{"compound": "Mn3Ge", "space_group": "Pm-3m", "method": "DFT (PBE)", "density [g/cm³]": 8.126, "mean distance to the nearest neighbour [Å]": 2.579, "lattice constant a [Å]": 3.647, "mean distance from the Mn site to its 12 nearest neighbours [Å]": 2.579, "measured": "a = 3.802 Å (powder, X-ray Rietveld refinement)"}
{"compound": "BeZnS2", "space_group": "P3m1", "method": "MACE-MPA-0 (machine-learned potential)", "elastic constant C44 [GPa]": 32.15, "Poisson's ratio (Hill average)": 0.288, "longitudinal speed of sound in a polycrystal [km/s]": 6.296, "transverse speed of sound in a polycrystal [km/s]": 3.433, "elastic Debye temperature [K]": 440.4}
{"compound": "Mo2SSe2Te", "space_group": "P3m1", "method": "PBE+D3(BJ)", "hole mass (harmonic mean over directions) [m_e]": 1.000}
{"compound": "TaSbO5", "space_group": "I4mm", "method": "optB88-vdW", "remark": "doubtful", "hole mass (harmonic mean over directions) [m_e]": 1.581}